| formula | symmetry | observed | functional | result |
|---|---|---|---|---|
| Cr5Si3 | I4/mcm | volume = 12.18 Å³/atom (diffraction) | r2SCAN+D4 | atomic volume 12.0 Å3/atom |
| marcasite-type iron diselenide | Pnnm | formation enthalpy = -108.7 kJ/mol, or -0.3755 eV/atom (powder, 298.15 K, assessed thermochemical data) | rev-vdW-DF2 | ΔH_f -0.41 eV per atom |
| B1 lanthanum nitride | - | Debye temperature = 300 K (B1, calorimetric, computed per mole of metal atoms only, low-temperature specific heat) | r2SCAN0 | characteristic Debye temperature Θ 424 K |
| cubic La2Zr2O7 (lanthanum zirconate) | Fd-3m | a = 10.807 Å (polycrystal, X-ray diffraction) | vdW-DF3-opt2 | lattice parameter a 10.792 angstrom |
| rock-salt RbBr | Fm-3m | volume = 40.65 Å³/atom (diffraction) | PBE0 | atomic volume 42.3 Å3/atom |
| Ti2AlC MAX phase | P63/mmc | Debye temperature = 619 K (polycrystal, calorimetric, low-temperature heat capacity) | PBE0 | characteristic Debye temperature Θ 756 K |
| beta-silver iodide | - | formation enthalpy = -62 kJ/mol, or -0.32 eV per atom (at 298 K, from a thermochemical table) | MS2 | ΔH_f -0.15 eV per atom |
| monoclinic Na2Ti6O13 (sodium hexatitanate) | C2/m | volume = 12.20 Å³/atom (diffraction) | rVV10 | atomic volume 12.5 Å3/atom |